Formula  Symmetry  Case  experiment  Functional  Remark  Calculated E<sub>g</sub> [eV]
IrLaSbO<sub>6</sub>  P312, #149  -3% biaxial strain in the (0001) plane  -  GGA-PBEsol  -  0.00
C<sub>4</sub>H<sub>5</sub>BrN<sub>2</sub>O  P-1, #2  -3% biaxial strain in the (001) plane, other dimensions held  -  rVV10  -  3.53
MgPbSe<sub>2</sub>  Pmc2<sub>1</sub>, #26  -  -  SCAN0  -  3.16
Sc2MnPt9  I4/mmm  I4/mmm order with 56% unlike pairs  -  GGA-PBEsol  -  0.00
InGeTe<sub>3</sub>  R-3, #148  -4.5% biaxial strain in the (0001) plane, other dimensions held  -  HSE06+D3  -  0.60
Nb4Ru5Al  P4/mmm  -  -  GGA-PBEsol  -  0.00
NbTaO<sub>5</sub>  Pm, #6  -  -  GW (G0W0@PBE)  -  2.97
Ga<sub>5</sub>AlN<sub>5</sub>As  P-6m2, #187  -  -  HSE06+D3(BJ)  -  0.76
BiScNa<sub>2</sub>Se<sub>2</sub>S<sub>2</sub>  P2/m, #10  +0.5% biaxial strain in the (001) plane  -  HSE  -  2.41
PtZr<sub>3</sub>S<sub>8</sub>  P-3m1, #164  -  -  SCAN0  -  2.27
Ga<sub>3</sub>ZnIr<sub>4</sub>  R-3m, #166  -  -  HSE  -  0.00
PdZn<sub>2</sub>PtLa<sub>4</sub>  Pmm2, #25  -  -  GGA-PBEsol  -  0.00
BiZnMgSbN<sub>4</sub>  Pc, #7  +2% biaxial strain in the (001) plane, other dimensions held  -  LDA  -  0.89
ordered Ge<sub>0.25</sub>Sn<sub>0.75</sub>S<sub>1.75</sub>Se<sub>0.25</sub>  R3m, #160  on the lattice of HfSn3S7Se  -  HSE  -  1.55
In<sub>2</sub>NaAgTe<sub>4</sub>  Amm2, #38  -  -  B3PW91  -  1.26
CrTlCs<sub>2</sub>F<sub>6</sub>  Fm-3m, #225  -  -  HSEsol  -  5.39
Fe<sub>6</sub>CN<sub>2</sub>  P-31m, #162  at 15 GPa  -  r²SCAN  -  0.00
BeGeN<sub>2</sub>  I-42d, #122  -  BeGeN2 (Pmc21): band gap 4.9 eV (powder, diffuse reflectance)  LDA (VWN)  -  3.18
Pt<sub>5</sub>Yb  Cm, #8  -1% biaxial strain in the (001) plane  -  HSE  -  0.00
Cs<sub>2</sub>Cd<sub>2</sub>PBi  P4mm, #99  -  -  GGA-PBEsol  -  0.00
L12 Pt<sub>3</sub>Fe  -  +0.8% uniaxial strain along [111]  -  r²SCAN  not the ground state  0.00
BiAs<sub>3</sub>Se<sub>6</sub>  P2<sub>1</sub>/m, #11  +0.75% biaxial strain in the (001) plane  -  GW (G0W0@r²SCAN)  doubtful: the step to a band edge, which was taken from another method's bands, may not hold here  0.94
La4Ti3O12  R-3  +3.6% shear strain between [11-20] and [1-100]  unstrained La4Ti3O12 (R-3): band gap 3.95 eV (powder, diffuse reflectance onset)  GGA-PBEsol  -  2.86
Cd<sub>4</sub>SnS<sub>3</sub>Se<sub>2</sub>  C2/m, #12  -  -  HSE  -  0.41
Ni3Ti-type Pd<sub>3</sub>Hf  -  -  -  HSE  -  0.00
Pt<sub>3</sub>Ag<sub>2</sub>IrMo<sub>2</sub>  Pmm2, #25  -3% uniaxial strain along [001], other dimensions held  -  HSE  -  0.00
La<sub>2</sub>S<sub>2</sub>Se  R-3m, #166  -  -  rev-vdW-DF2  -  2.34
C16H11BrO  P21/c  at 1 GPa  -  DD-PBE0+SOC  -  3.51
In<sub>2</sub>AsPS<sub>6</sub>  Pmmn, #59  -  -  GGA-PBEsol  -  0.51
VCrFe4Pt18  I4/mmm  -  -  PBEsol+DMFT  not the ground state  0.00
Sn<sub>2</sub>Zn<sub>2</sub>Au<sub>2</sub>Sc<sub>3</sub>  Cm, #8  -  -  HSE  -  0.00
Au<sub>2</sub>La<sub>3</sub>CaSi<sub>2</sub>  P1, #1  -  -  BEEF-vdW  -  0.00